Simulation summary

CaNiCuSi2 (space group I-4m2) / GGA-PBEsol / elastic constant C33 186.2 GPa / elastic constant C44 65.33 GPa / ν (Hill average) 0.279 / longitudinal sound velocity v_l (polycrystalline) 6.294 km/s / polycrystalline shear wave velocity 3.484 km/s / elastic-constant Debye temperature T_D 465.6 K
ordered Mg0.5Cd0.5S (space group I-42d) / GGA-PBEsol / elastic constant C33 73.52 GPa / elastic constant C44 26.37 GPa / ν (Hill average) 0.365 / longitudinal sound velocity v_l (polycrystalline) 4.851 km/s / polycrystalline shear wave velocity 2.238 km/s / elastic-constant Debye temperature T_D 261.6 K
RhMnCaP2 (space group I-4m2) / GGA-PBEsol / elastic constant C33 141.0 GPa / elastic constant C44 85.63 GPa / ν (Hill average) 0.201 / longitudinal sound velocity v_l (polycrystalline) 6.395 km/s / polycrystalline shear wave velocity 3.911 km/s / elastic-constant Debye temperature T_D 522.2 K
MgCaCs2As2 (space group P-4m2) / HSE / elastic constant C33 25.37 GPa / elastic constant C44 9.80 GPa / ν (Hill average) 0.232 / longitudinal sound velocity v_l (polycrystalline) 3.165 km/s / polycrystalline shear wave velocity 1.869 km/s / elastic-constant Debye temperature T_D 190.0 K
Ta2Ge (space group I4/mcm) / r²SCAN / elastic constant C33 281.1 GPa / elastic constant C44 120.5 GPa / ν (Hill average) 0.306 / longitudinal sound velocity v_l (polycrystalline) 4.887 km/s / polycrystalline shear wave velocity 2.586 km/s / elastic-constant Debye temperature T_D 336.2 K
Sn3Pb5 (space group R3m) / HSE / elastic constant C33 59.90 GPa / elastic constant C44 13.05 GPa / ν (Hill average) 0.301 / longitudinal sound velocity v_l (polycrystalline) 2.692 km/s / polycrystalline shear wave velocity 1.436 km/s / elastic-constant Debye temperature T_D 140.4 K
MoZrS4 (space group R3m) / GFN1-xTB (tight binding) (remark: doubtful: it relaxed to a cell whose proportions differ from the given one's by over 8%) / elastic constant C33 71.26 GPa / elastic constant C44 7.17 GPa / ν (Hill average) 0.330
chalcopyrite magnesium silicon nitride / GGA-PBEsol / elastic constant C33 195.1 GPa / elastic constant C44 169.3 GPa / ν (Hill average) 0.273 / longitudinal sound velocity v_l (polycrystalline) 9.912 km/s / polycrystalline shear wave velocity 5.541 km/s / elastic-constant Debye temperature T_D 835.7 K [lab value: MgSiN2 (Pna21): Poisson's ratio = 0.237 (ceramic), longitudinal speed of sound = 10.33 km/s (polycrystal), transverse speed of sound = 5.99 km/s (polycrystal), Debye temperature = 900 K (polycrystal, from elastic constants)]
KRb2CuO2 (space group I4/mmm) / GGA-PBEsol / elastic constant C33 98.88 GPa / elastic constant C44 4.94 GPa / ν (Hill average) 0.336 / longitudinal sound velocity v_l (polycrystalline) 3.587 km/s / polycrystalline shear wave velocity 1.783 km/s / elastic-constant Debye temperature T_D 208.7 K
Al2CuRu3 (space group P3m1) / GGA-PBEsol / elastic constant C33 355.0 GPa / elastic constant C44 30.41 GPa / polarization-averaged intraband plasma energy 4.207 eV / Drude plasma frequency for light polarized in the basal plane 4.625 eV / c-axis Drude plasma frequency 3.211 eV / directionally averaged resistivity–mean free path product 9.672 10⁻¹⁶ Ω m²
CuPt5Mg2 (space group I4/mmm) / GGA-PBEsol / elastic constant C33 255.6 GPa / elastic constant C44 113.6 GPa / ν (Hill average) 0.307 / longitudinal sound velocity v_l (polycrystalline) 4.500 km/s / polycrystalline shear wave velocity 2.374 km/s / elastic-constant Debye temperature T_D 323.1 K
TaMoCSe2 (space group P3m1) / HSE06+D3(BJ) / elastic constant C33 116.6 GPa / elastic constant C44 49.13 GPa / ν (Hill average) 0.214
Nb4V (space group R-3m) / GGA-PBEsol / elastic constant C33 203.2 GPa / elastic constant C44 46.21 GPa / polarization-averaged intraband plasma energy 7.307 eV / Drude plasma frequency for light polarized in the basal plane 7.176 eV / c-axis Drude plasma frequency 7.564 eV / directionally averaged resistivity–mean free path product 4.676 10⁻¹⁶ Ω m²
Ga2MnBaGe (space group P4/mmm) / GGA-PBEsol / elastic constant C33 225.0 GPa / elastic constant C44 38.85 GPa / ν (Hill average) 0.225 / longitudinal sound velocity v_l (polycrystalline) 4.885 km/s / polycrystalline shear wave velocity 2.911 km/s / elastic-constant Debye temperature T_D 351.9 K
NaRb5O2Te (space group P4/mmm) / GGA-PBEsol / elastic constant C33 28.85 GPa / elastic constant C44 5.21 GPa / ν (Hill average) 0.328 / longitudinal sound velocity v_l (polycrystalline) 2.965 km/s / polycrystalline shear wave velocity 1.500 km/s / elastic-constant Debye temperature T_D 153.5 K
ordered Hf0.5Ti0.5B2 (space group P6/mmm) / GGA-PBEsol / elastic constant C33 471.6 GPa / elastic constant C44 275.1 GPa / ν (Hill average) 0.127 / longitudinal sound velocity v_l (polycrystalline) 8.634 km/s / polycrystalline shear wave velocity 5.643 km/s / elastic-constant Debye temperature T_D 883.2 K